Calculated properties

## rock-salt SZn
G0W0 with the Wannier-Mott model (from r²SCAN) results
remark: estimated for the indirect exciton, with the direct one at 3.48 eV, and with the binding by the Wannier-Mott model
calculated optical gap E<sub>opt</sub> from G_0W_0 plus the Bethe-Salpeter equation: 0.85 eV
measured: SZn (F-43m): band gap = 3.7 eV (295 K, optical transmission)

## NdTiSbO6 (P-1)
G0W0 with the Bethe-Salpeter equation (from r²SCAN) results
remark: 4f levels left out
calculated optical gap E<sub>opt</sub> from G_0W_0 plus the Bethe-Salpeter equation: 4.20 eV
lowest zero-momentum exciton energy E<sub>X</sub> (G0W0/BSE): 4.20 eV
calculated exciton binding energy included in the optical gap: 0.52 eV

## In<sub>2</sub>Li<sub>2</sub>Mg<sub>5</sub>O<sub>9</sub> (No. 8)
G0W0 with the Bethe-Salpeter equation (from r²SCAN) results
remark: estimated for the indirect exciton, with the direct one at 5.34 eV
calculated optical gap E<sub>opt</sub> from G_0W_0 plus the Bethe-Salpeter equation: 5.17 eV

## O<sub>8</sub>Tc<sub>2</sub>Tl (No. 2)
G0W0 with the Bethe-Salpeter equation (from r²SCAN) results
remark: estimated for the indirect exciton, with the direct one at 3.04 eV
calculated optical gap E<sub>opt</sub> from G_0W_0 plus the Bethe-Salpeter equation: 2.89 eV

## inverse spinel Cd<sub>2</sub>O<sub>4</sub>Sn (No. 74)
G0W0 with the Bethe-Salpeter equation (from r²SCAN) results
calculated optical gap E<sub>opt</sub> from G_0W_0 plus the Bethe-Salpeter equation: 1.88 eV
lowest zero-momentum exciton energy E<sub>X</sub> (G0W0/BSE): 1.91 eV
calculated exciton binding energy included in the optical gap: 0.16 eV